formula  space group  system  theory  remark  net magnetic moment μ [μ_B/atom]  experimental value
Mn2AlB2 MAB phase  Cmmm  under biaxial strain of +2% in the (001) plane  r2SCAN+rVV10  -  0.2  -
CoNi3Cu2In2  Fmmm  -  DFT-r2SCAN  -  0.2  -
Cu2Sb-type MnAlGe  P4/nmm  under biaxial strain of -2% in the (110) plane  DFT (LDA)  -  0.6  unstrained MnAlGe (Cu2Sb type, P4/nmm): saturation moment per atom = 0.567 μB (spontaneous moment)
CuMnAs  P4/nmm  -3% (001) biaxial strain, out-of-plane dimension fixed  PBEsol+SOC  not the ground state  0.7  -
Zr4VWN6  C2/m  -  AM05  not the ground state  0.1  -
V2STe3  P-3m1  -  DFT-r2SCAN  -  0.3  -
Nb3CrC4  Pm-3m  under biaxial strain of +1% in the (001) plane  MS1  -  0.3  -
MgNiO2  I4_1/amd  +2% (001) biaxial strain, out-of-plane dimension fixed  AM05+SOC  not the ground state  0.4  -
EuC2  I4/mmm  under biaxial strain of +2% in the (001) plane  DFT-r2SCAN  -  2.3  unstrained EuC2 (C2/c): saturation moment per atom = 2.233 μB (ceramic, 2.5 K, vibrating sample magnetometry up to 14 T)
MoSi5Sn6  P3m1  -  DFT-HSE06  -  0.2  -
CrMn2Ni  Fm-3m  +1.2% biaxial strain in the (001) plane  optPBE-vdW  doubtful  1.1  -
CuMn2InS4  I-42m  on the lattice of CuMn2InSe4  DFT-PBEsol  -  0.0  -
VCu3  Pm-3m  in the VIr3 lattice  DFT-PBEsol  -  0.8  -
orthorhombic CuGeO3  Pmma  -1% biaxial strain in the (001) plane  MGGAC  not the ground state  0.2  -
Heusler Co2MnGa  Fm-3m  ε_[111] = +1.5%, uniaxial  DFT-HSE06  -  1.9  unstrained Co2MnGa (L21, Fm-3m): saturation moment per atom = 1.01 μB (spontaneous magnetisation at 4.2 or 5 K)
Cd2Mn5Te7  R3m  -  DFT-HSE06  not the ground state  1.8  -